Nb2CN [I41/amd] by DFT-r2SCAN → volume per atom 11 A^3/atom
OsSbP [P21/c], elements: metals by DFT-r2SCAN → minimum anti-site pair energy 5.41 eV
Re2RuC [P-6m2] by DFT-r2SCAN → mass density 16.69 g cm⁻³, energy relative to competing phases 56 meV/atom, E_coh 7.28 eV per atom, density of states at the Fermi level 0.42 per eV per atom
Hf12C8Sb8Te [R3m] by DFT-r2SCAN → mass density 9.17 g cm⁻³, E_coh 6.27 eV per atom, density of states at the Fermi level 0.184 per eV per atom
ScMo3 [P4/nmm], (001) surface by DFT-PBEsol → vacuum work function 3.0 eV
Ge3P2Se3 [R3m], (11-20) slab by r2SCAN+D4 → ionization potential 4.9 eV
Sr7Mg2Sb2Te6 [P-3m1] by r2SCAN+rVV10 → modulus of elasticity in shear 24 GPa, Young's modulus of elasticity 59 GPa
Ni2Cu2Zn3Ge [R-3m], (01-18) surface by DFT-r2SCAN → r2SCAN molecular adsorption energy of H2 -0.15 eV
Ti2ZnN [Cmcm] by RPBE → DFT (RPBE) adsorption energy for H* -0.47 eV
GdGa15As16 [I-43m] by HSEsol → calculated band gap E_g 1.4 eV
ScHf6TiN10 [Cm], anion: N by DFT-r2SCAN → ΔE_hydrolysis (to NH3) -1.59 eV per H₂O
GaGeSe [R-3m], start: r²SCAN by GW (G₀W₀@r2SCAN) → calculated band gap E_g 1.2 eV
Cd6TiO8 [Fm-3m] by DFT-HSE06 → enthalpy of formation -1.4 eV per atom
LaGaTe2 [P21/m] by r2SCAN+rVV10 → bulk elastic modulus 51 GPa
Li3Ga3As4O12 [P21212] by DFT-r2SCAN → volume per atom 15 A^3/atom
GdAs23Te12Se24 [Cm] by r2SCAN+D3 → mass density 5.65 g cm⁻³, energy relative to competing phases 23 meV/atom
VS [P63/mmc] by DFT-r2SCAN → mass density 4.40 g cm⁻³, energy relative to competing phases -95 meV/atom, E_coh 5.13 eV per atom; vs experimental value: density 4.89 g/cm³ (hexagonal, theoretical density)
Ag6AuSc5(SeO4)12 [C2/m] by DFT-r2SCAN → volume per atom 15 A^3/atom
Cd2SiO4 [Pnma], (112) slab by DFT-r2SCAN → specific surface energy 1.0 J m⁻²
La5W2O12 [C2/m], (10-1) surface by r2SCAN+U+rVV10 → specific surface energy 1.3 J m⁻²
cubic Be3N2 by r2SCAN+rVV10 → mass density 2.75 g cm⁻³, E_coh 5.51 eV per atom; vs experimental value: density 2.71 g/cm³ (printed as specific gravity)
Sc2Hf5Tl2Al2C4 [P-3m1] by r2SCAN+rVV10 → enthalpy of formation -0.7 eV per atom
Na2BeSiSe4 [C2] by DFT-r2SCAN → bulk elastic modulus 34 GPa
Ni6BP2 [P-62m], (11-21) slab by DFT-r2SCAN → r2SCAN molecular adsorption energy of H2O -0.62 eV
GeS2 [I-43m] by r2SCAN+rVV10 → modulus of elasticity in shear 11 GPa, Young's modulus of elasticity 27 GPa; vs experimental value: GeS2 (amorphous): shear modulus 8.9 GPa, Young's modulus 20 GPa
MgCd4Te5 [I-4m2], Na on Cd's site by the study of a defect (r2SCAN+rVV10, against HSE06's band edges, with one trapped carrier's self-interaction removed) → defect formation enthalpy at mid-gap E_F under the growth conditions most favourable to the defect 0.52 eV
TiSi2 [I4/mmm], (110) slab by DFT-r2SCAN (remark: on (110), next to Ti) → r²SCAN barrier height ΔE‡ for dissociating adsorbed H2 0.42 eV, H2 dissociation barrier starting from the gas-phase molecule at the r2SCAN level 0.02 eV, DFT-r2SCAN transition-state energy for bond cleavage in H2 0.02 eV
Re7CN2 [P-6m2] by DFT-r2SCAN → volume per atom 12 A^3/atom
Sr3Ge7Si5O27 [P1] by DFT-HSE06 → calculated band gap E_g 5.7 eV
CaTe [P63/mmc] by DFT-HSE06 → calculated band gap E_g 2.8 eV; vs experimental value: CaTe (Fm-3m): optical gap 4.1 eV
CoTiTaO6 [Cmm2] by r2SCAN+U → mass density 6.86 g cm⁻³
Tl2In3Re5O20 [C2/m] by DFT-r2SCAN → enthalpy of formation -1.6 eV per atom